| Compound | Space group | Case | observed | Functional | Remark | Result |
|---|---|---|---|---|---|---|
| Fe<sub>2</sub>AlB<sub>2</sub> MAB phase | - | - | ordered moment = 1.19 μB (powder, for Fe, 2 K, saturation magnetization per Fe atom) | OFR2 | - | density of states within about 0.4 eV of the Fermi energy 0.328 states/eV per atom; spin polarisation in the vicinity of the Fermi level -0.19 %; maximum local spin moment 1.412 Bohr magnetons |
| MnGaSn | I4mm, No. 107 | ε<sub>biax</sub> = +1.5% in the (001) plane | - | hybrid DFT (HSE06) | - | density of states within about 0.4 eV of the Fermi energy 0.403 states/eV per atom; maximum local spin moment 4.483 Bohr magnetons; energy relative to the unstrained structure 2.990 meV/atom; mean in-plane normal stress in the tension-positive convention 1.372 GPa |
| Mg<sub>3</sub>Pt<sub>6</sub>CoNi<sub>2</sub> | C2/m, No. 12 | - | - | hybrid DFT (HSE06) | - | density of states within about 0.4 eV of the Fermi energy 0.258 states/eV per atom; spin polarisation in the vicinity of the Fermi level -16.49 %; maximum local spin moment 2.605 Bohr magnetons |
| rhombohedral LaFeO<sub>3</sub> | - | - | LaFeO3 (Pnma): ordered moment = 4.4 μB (for Fe, 110 K, neutron powder diffraction) | DFT (r2SCAN) | - | density of states within about 0.4 eV of the Fermi energy 0.186 states/eV per atom; spin polarisation in the vicinity of the Fermi level -29.73 %; maximum local spin moment 4.044 Bohr magnetons |
| Ca<sub>2</sub>FeN<sub>2</sub> | C2/m, No. 12 | - | - | AM05 | not the ground state | density of states within about 0.4 eV of the Fermi energy 0.399 states/eV per atom; spin polarisation in the vicinity of the Fermi level -1.20 %; maximum local spin moment 1.521 Bohr magnetons |
| MgScCo<sub>4</sub> | F-43m, No. 216 | - | - | DFT (r2SCAN) | - | density of states within about 0.4 eV of the Fermi energy 0.867 states/eV per atom; spin polarisation in the vicinity of the Fermi level -56.39 %; highest phonon frequency at q = 0 for the cell used in the calculation 326.4 cm-1; maximum local spin moment 1.734 Bohr magnetons |
| Sr2Pd2Ag | C2/m | - | - | hybrid DFT (HSE06) | - | density of states within about 0.4 eV of the Fermi energy 0.299 states/eV per atom |
| HfZrTiTe<sub>5</sub>S | P1, No. 1 | - | - | r2SCAN+rVV10 | - | density of states within about 0.4 eV of the Fermi energy 0.346 states/eV per atom |
| Ba<sub>6</sub>NaCd<sub>2</sub>In<sub>3</sub> | Immm, No. 71 | ε<sub>biax</sub> = +2% in the (010) plane | - | DFT (r2SCAN) | - | density of states within about 0.4 eV of the Fermi energy 0.797 states/eV per atom; energy relative to the unstrained structure 3.432 meV/atom; mean in-plane normal stress in the tension-positive convention 0.641 GPa |
| SnMo<sub>3</sub>S<sub>2</sub>Se<sub>6</sub> | P3m1, No. 156 | - | - | r2SCAN+rVV10 | - | density of states within about 0.4 eV of the Fermi energy 0.168 states/eV per atom |
| MgZn<sub>2</sub>Ge<sub>3</sub>As<sub>6</sub> | C2, No. 5 | at the lattice parameters of Zn<sub>2</sub>CdGe<sub>3</sub>As<sub>6</sub> | - | DFT (r2SCAN) | - | density of states within about 0.4 eV of the Fermi energy 0.090 states/eV per atom |
| NbWMo<sub>2</sub>Si<sub>8</sub> | Pmmm, No. 47 | - | - | optB88-vdW | - | density of states within about 0.4 eV of the Fermi energy 0.235 states/eV per atom |
| In<sub>5</sub>Al<sub>3</sub>N<sub>4</sub>Sb<sub>4</sub> | R3m, No. 160 | - | - | DFT (r2SCAN) | - | density of states within about 0.4 eV of the Fermi energy 0.259 states/eV per atom |
| Zr<sub>2</sub>CO | P4mm, No. 99 | at the lattice parameters of Zr<sub>2</sub>CN | - | DFT (LDA) | - | density of states within about 0.4 eV of the Fermi energy 0.318 states/eV per atom |
| Ba<sub>3</sub>Fe<sub>2</sub>PbO<sub>9</sub> | P-3m1, No. 164 | - | - | DFT (r2SCAN) | not the ground state | density of states within about 0.4 eV of the Fermi energy 0.113 states/eV per atom; spin polarisation in the vicinity of the Fermi level 72.18 %; maximum local spin moment 3.375 Bohr magnetons |
| θ-MnN | I4/mmm | +3% uniaxial strain along [110] | unstrained MnN (θ, tetragonally distorted rocksalt, I4/mmm): ordered moment = 3.3 μB (for Mn, 298 K, neutron powder diffraction) | AM05 | - | density of states within about 0.4 eV of the Fermi energy 0.443 states/eV per atom; maximum local spin moment 3.176 Bohr magnetons |
| VRu<sub>3</sub>O<sub>8</sub> | Immm, No. 71 | - | - | vdW-DF | - | density of states within about 0.4 eV of the Fermi energy 0.569 states/eV per atom |
| ZrSe | Cmcm, No. 63 | - | - | DFT (LDA) | - | density of states within about 0.4 eV of the Fermi energy 0.377 states/eV per atom; energy relative to the P-6m2 phase 62.59 meV/atom |
| AuPt<sub>2</sub> | C2/m, No. 12 | - | - | DFT-PBEsol | - | density of states within about 0.4 eV of the Fermi energy 1.234 states/eV per atom; highest phonon frequency at q = 0 for the cell used in the calculation 171.7 cm-1 |
| PbGe<sub>13</sub> | I-4m2, No. 119 | - | - | hybrid DFT (HSE06) | - | density of states within about 0.4 eV of the Fermi energy 0.033 states/eV per atom |
| TaTiCo | Ima2, No. 46 | - | - | DFT (r2SCAN) | - | density of states within about 0.4 eV of the Fermi energy 1.123 states/eV per atom; highest phonon frequency at q = 0 for the cell used in the calculation 300.6 cm-1; ΔE<sub>mix</sub> vs. I4/mcm Ta<sub>2</sub>Co and I4/mcm Ti<sub>2</sub>Co 23.26 meV/atom |
| AgPSe | Pnma, No. 62 | - | - | hybrid DFT (HSE06) | - | density of states within about 0.4 eV of the Fermi energy 0.061 states/eV per atom |
| Zr<sub>4</sub>AuGa | I422, No. 97 | - | - | DFT-PBEsol | - | density of states within about 0.4 eV of the Fermi energy 1.137 states/eV per atom; highest phonon frequency at q = 0 for the cell used in the calculation 239.2 cm-1 |
| Nb<sub>9</sub>FeRu<sub>2</sub> | C2/m, No. 12 | - | - | BEEF-vdW | - | density of states within about 0.4 eV of the Fermi energy 0.769 states/eV per atom; ΔE<sub>mix</sub> vs. P4/mmm Nb<sub>3</sub>Ru and P4/mmm Nb<sub>3</sub>Fe 2.860 meV/atom |